{"formula": "K2Mn2O3", "sg": "P21/c", "xc": "PBE+U", "volume [Å³/atom]": 17}
{"formula": "rhombohedral CMgSnTe", "sg": "R3m", "xc": "PET-MAD-S 1.6 (machine-learned potential)", "energy of formation [eV/atom]": 0.5}
{"formula": "orthorhombic ordered Zr0.75Ti0.25S2", "sg": "Amm2", "xc": "DFT-HSE06", "calculated smallest direct gap [eV]": 1.344}
{"formula": "rhombohedral Cd2CuMgO4", "sg": "R3m", "xc": "DFT-PBEsol", "density [g/cm³]": 5.689, "mean distance to the nearest neighbour [Å]": 2.016, "lattice constant a [Å]": 3.365, "lattice constant c [Å]": 33.64, "mean distance from the Cu site to its 4 nearest neighbours [Å]": 1.983}
{"formula": "L12 PdPt3", "xc": "DFT-PBEsol", "density of states within about 0.2 eV of the Fermi level [states/eV per atom]": 1.795}
{"formula": "orthorhombic vanadium(II) sulfide (VS)", "sg": "Cmcm", "xc": "RPBE", "remark": "doubtful: a missing or small moment may come from starting with too little spin, or none", "density of states within about 0.4 eV of the Fermi level [states/eV per atom]": 0.857}
{"formula": "rhombohedral Au4P2Sr", "sg": "R-3m", "xc": "DFT-PBE", "energy of formation [eV/atom]": -0.3}
{"formula": "Hf2ZrNiSi4", "sg": "Pm", "case": "-1% uniaxial strain along [010]", "xc": "DFT-r2SCAN", "longest distance from Si to its first shell of neighbours [Å]": 3.152, "mean transverse strain [%]": 0.536}
{"formula": "GeSiO4", "sg": "P21", "case": "+1% uniaxial strain along [100]", "xc": "PET-OMat-S (machine-learned potential)", "energy relative to the unstrained cell [meV/atom]": 0.252, "uniaxial stress, positive in tension [GPa]": 0.534}
{"formula": "monoclinic Ag2CoSn", "sg": "Pm", "case": "spins alternating (010) planes", "xc": "DFT-PBEsol", "volume [Å³/atom]": 16}
{"formula": "tetragonal Ca2NbO6Sc", "sg": "P4/mmm", "xc": "PBE0", "calculated smallest direct gap [eV]": 3.391}
{"formula": "L12 Fe3Ge", "case": "-1.5% uniaxial strain along [110]", "xc": "DFT-PBEsol", "volume [Å³/atom]": 12, "measured": "unstrained Fe3Ge (P63/mmc): volume = 12.21 Å³/atom (diffraction)"}
{"formula": "tetragonal HfO6Pb2Sn", "sg": "I4/m", "case": "-0.8% biaxial strain in the (100) plane", "xc": "SevenNet-l3i5 (machine-learned potential)", "energy relative to the unstrained cell [meV/atom]": 1.544, "mean in-plane stress, positive in tension [GPa]": -2.214}
{"formula": "germanium(IV) selenide (GeSe2)", "case": "freestanding sheet", "xc": "DFT (LDA)", "work function [eV]": 5.7}
{"formula": "orthorhombic ordered Hf0.5Zr0.5O2", "sg": "Cmmm", "xc": "DFT-PBE", "energy of formation [eV/atom]": -3.5}
{"formula": "cubic F6PdRb2", "sg": "Fm-3m", "case": "-3% biaxial strain in the (001) plane", "xc": "DFT-PBEsol", "remark": "without LO-TO splitting", "top optical phonon [cm-1]": 595}
{"formula": "L12 FeNi3", "sg": "Pm-3m", "case": "+1% uniaxial strain along [001]", "xc": "optB88-vdW", "density of states at the Fermi level [states/eV per atom]": 0.792, "spin polarisation near the Fermi level [%]": -62.46, "largest spin moment on one atom [μB]": 2.842, "energy relative to the unstrained cell [meV/atom]": 0.604, "uniaxial stress, positive in tension [GPa]": 1.717, "measured": "unstrained FeNi3 (Pm-3m): ordered moment = 2.97 μB (for Fe, neutron diffraction)"}
{"formula": "trigonal CrN4NbW2", "sg": "P3m1", "case": "+2% biaxial strain in the (0001) plane", "xc": "PET-OMat-S (machine-learned potential)", "energy relative to the unstrained cell [meV/atom]": 15.45, "mean in-plane stress, positive in tension [GPa]": 11.77}
{"formula": "rock salt strontium monotelluride", "sg": "Fm-3m", "case": "+2% uniaxial strain along [111], other dimensions held", "xc": "DFT-PBE", "remark": "without LO-TO splitting", "top optical phonon [cm-1]": 107}
{"formula": "alpha-trisilicon tetranitride", "case": "+2.4% biaxial strain in the (10-10) plane", "xc": "DFT-PBE", "remark": "doubtful", "hole mass (harmonic mean over directions) [m_e]": 1.481}
{"formula": "Cr3Si-type trimolybdenum silicide", "xc": "DFT-PBEsol", "volume [Å³/atom]": 14, "measured": "volume = 14.61 Å³/atom (diffraction)"}
{"formula": "tetragonal ordered Hf0.25Zr0.75O2", "sg": "P-42m", "xc": "PBE0@PBE", "calculated smallest direct gap [eV]": 6.987}
{"formula": "WTiSi2", "sg": "Pmc21", "case": "-0.75% uniaxial strain along [010]", "xc": "BLYP", "density of states within about 0.2 eV of the Fermi level [states/eV per atom]": 0.722}
{"formula": "TiMoTe4", "sg": "P-3m1", "case": "-2% biaxial strain in the (0001) plane", "xc": "rev-vdW-DF2", "lattice constant a [Å]": 3.550, "lattice constant c [Å]": 28.11, "density [g/cm³]": 7.082, "mean distance to the nearest neighbour [Å]": 2.746, "shortest distance from Mo to its first shell of neighbours [Å]": 2.734, "longest distance from Mo to its first shell of neighbours [Å]": 2.734}
{"formula": "GeSi3O8", "sg": "P-4m2", "case": "at 3 GPa", "xc": "rev-vdW-DF2", "calculated band gap [eV]": 4.8}
{"formula": "rhombohedral C5Ti8", "sg": "R-3m", "case": "at 12 GPa", "xc": "rSCAN", "calculated band gap [eV]": 0.0}
{"formula": "half-Heusler YNiBi", "sg": "F-43m", "xc": "DFT-PBEsol", "lowest optical phonon at the zone centre (negative if imaginary) [cm⁻¹]": 152.6}
{"formula": "rhombohedral ordered LiCd0.5Zn0.5F3", "sg": "R3", "case": "-1.5% biaxial strain in the (11-20) plane, other dimensions held", "xc": "vdW-DF2", "mean electron mass [m_e]": 0.52}
{"formula": "monoclinic ordered Na0.25Li0.75Ta0.5Nb0.5O3", "sg": "Cm", "xc": "CHGNet 0.3.0+D3(BJ) (machine-learned potential)", "volume [Å³/atom]": 15}
{"formula": "trigonal ordered Mg0.25Zn0.75O", "sg": "P3m1", "xc": "DFT-r2SCAN", "volume [Å³/atom]": 12}
{"formula": "Nb4SiCN2", "sg": "C2/m", "case": "+3% biaxial strain in the (001) plane", "xc": "DFT (LDA)", "density of states within about 0.2 eV of the Fermi level [states/eV per atom]": 0.399, "energy relative to the unstrained cell [meV/atom]": 27.25, "mean in-plane stress, positive in tension [GPa]": 10.57}
{"formula": "monoclinic ordered Zr0.5Ti0.5Cl4", "sg": "P2", "case": "+1.5% biaxial strain in the (001) plane, other dimensions held", "xc": "PBE+D3(BJ)", "remark": "doubtful", "hole mass (harmonic mean over directions) [m_e]": 2.132}